Computed values

formula, space group, system, theory, remark, result, experimental value
Cd₂Zn₃MgO₆, Cm, -1% biaxial strain in the (100) plane, DFT (PBE), -, a-axis length 12.62 Å; cell length b 3.362 Å; cell parameter along the c axis 7.950 Å; mass density 5.490 g/cm^3; average nearest-neighbor distance 2.029 Å; shortest Cd–neighbor distance in the first coordination shell 2.196 Å, -
CoMo, Pm-3m, -, DFT (PBE), not the ground state, formation enthalpy 0.27 eV/atom, -
VO, I4/mmm, at 8 GPa, rSCAN, -, cell volume per atom 9.6 Å³ per atom, VO (Fm-3m) at ambient pressure: volume = 8.74 Å³/atom (diffraction)
chalcopyrite CdSnAs2, I-42d, -, SevenNet-l3i5 (machine-learned potential), -, bulk modulus 48 GPa, -
WVSi₄, F222, -, MACE-MPA-0 (machine-learned potential), without LO-TO splitting, highest Γ-point phonon frequency 412 cm⁻¹, -
MoTiK₂O₆, P4/mmm, at 20 GPa, r2SCAN meta-GGA, -, cell volume per atom 11.0 Å³ per atom, -
CuSbCl4, C2/m, -, r²SCAN+D3(BJ)-ATM, -, calculated lowest direct bandgap 0.782 eV, -
PtNi₃, Fm-3m, -, DFT (PBE), -, formation enthalpy 0.05 eV/atom, -
W₆Ta, I4/mmm, -, DFT (PBE), -, calculated Eg 0.00 eV, -
B₄C₂Sn, R3m, -, r²SCAN+rVV10, -, density of electronic states g(E) within roughly 0.2 eV on either side of the Fermi level 0.151 states/eV per atom, -
In₂BSb₃, Imm2, -2.4% uniaxial strain along [001], r2SCAN meta-GGA, -, a-axis length 4.300 Å; cell length b 13.03 Å; cell parameter along the c axis 6.092 Å; mass density 5.891 g/cm^3; average nearest-neighbor distance 2.479 Å; shortest B–neighbor distance in the first coordination shell 2.282 Å, -
HfTiI8, P2, "+1% uniaxial strain along [100], other dimensions held", PBE+D3(BJ), -, average nearest-neighbor distance 2.710 Å; shortest Ti–neighbor distance in the first coordination shell 2.579 Å; longest Ti bond length in the first coordination shell 2.952 Å, -
MoWO₆, P2₁/m, -, optB88-vdW, -, hole effective mass mh* harmonically averaged over directions 1.768 mₑ, -
W₂NbS₆, -, "isolated sheet, +1.2% uniaxial strain along a shortest lattice vector", DFT (PBE), -, density of electronic states g(E) within roughly 0.2 eV on either side of the Fermi level 0.317 states/eV per atom; E(ε) − E(0) 1.637 meV per atom; uniaxial stress as force per unit width (positive for tension) 1.452 N/m, -
PbTiSr₂O₆, Fm-3m, -, MACE-MPA-0 (machine-learned potential), -, bulk modulus 139 GPa, -
Ga₂Th, P6/mmm, "+1.5% biaxial strain in the (0001) plane, other dimensions held", r2SCAN meta-GGA, -, density of electronic states g(E) within roughly 0.2 eV on either side of the Fermi level 0.241 states/eV per atom; Fermi velocity averaged over the Fermi surface 4.660 10⁵ m/s; E(ε) − E(0) 7.469 meV per atom; average in-plane stress (tensile positive) 3.499 GPa, -
Na₂SeO₄, Fddd, "+2.4% uniaxial strain along [001], other dimensions held", HSE06 hybrid DFT, -, calculated lowest direct bandgap 5.267 eV, -
Ni₂AuCoSi₄, Pm, -, r2SCAN meta-GGA, -, density of electronic states g(E) within roughly 0.2 eV on either side of the Fermi level 0.275 states/eV per atom, -
Sr2ZrTiO6, P4/mmm, -, RPBE, -, cell volume per atom 13.7 Å³ per atom, -
Li₅In₃O₄, Cm, -, DFT (PBE), doubtful, density of electronic states g(E) within roughly 0.4 eV on either side of the Fermi level 0.104 states/eV per atom, -
ZnPbMgS₃, Imm2, at 2 GPa, DFT (PBE), -, cell volume per atom 20.2 Å³ per atom, -
NbAuNa₂O₄, P-6m2, -, DFT (PBEsol), -, density of electronic states g(E) within roughly 0.2 eV on either side of the Fermi level 0.161 states/eV per atom, -
Sn₂HfPb₃O₉, Cmmm, -, DFT (PBEsol), -, mass density 9.577 g/cm^3; average nearest-neighbor distance 2.178 Å; a-axis length 5.767 Å; cell length b 17.33 Å; cell parameter along the c axis 4.098 Å; mean distance between the tin site and the 6 closest atoms 2.042 Å, -
monoclinic InSe, C2/m, -, PBEsol+D3, without LO-TO splitting, highest Γ-point phonon frequency 221 cm⁻¹, "InSe (gamma (layered), R3m): highest zone-centre phonon = 227 cm⁻¹ (Raman)"
Pt₂Ge, P6₃/mmc, -, DFT (PBEsol), -, cell volume per atom 15.3 Å³ per atom, -
PbSiGe₂, P3m1, +2% biaxial strain in the (0001) plane, PET-OMAD-S (machine-learned potential), -, cell volume per atom 26.8 Å³ per atom, -
YPb2TaO6, Amm2, +4.5% uniaxial strain along [010], r²SCAN+rVV10, -, wavenumber of the lowest-lying optical phonon at the Brillouin zone centre (negative if imaginary) 40.99 cm⁻¹, -
MnFe2Co3Ni6, Pmm2, -, DFT (PBEsol), -, density of electronic states g(E) within roughly 0.4 eV on either side of the Fermi level 0.975 states/eV per atom; spin polarization near EF -23.28 %; largest atomic spin magnetic moment 2.794 μB, -
Al₄CuRh, I422, -2% uniaxial strain along [110], DFT (PBE), -, calculated Eg 0.00 eV, -
Ta₂Hf, Fd-3m, -, r2SCAN meta-GGA, doubtful, DOS(EF) 2.235 states/eV per atom, -
Pt₃ZrSSe₇, P3m1, -, PBE+D3(BJ), -, density of electronic states g(E) within roughly 0.4 eV on either side of the Fermi level 0.206 states/eV per atom, -
ZnCdS₂, P3m1, +2% biaxial strain in the (0001) plane, GW (G0W0@PBEsol), -, calculated lowest direct bandgap 2.374 eV, -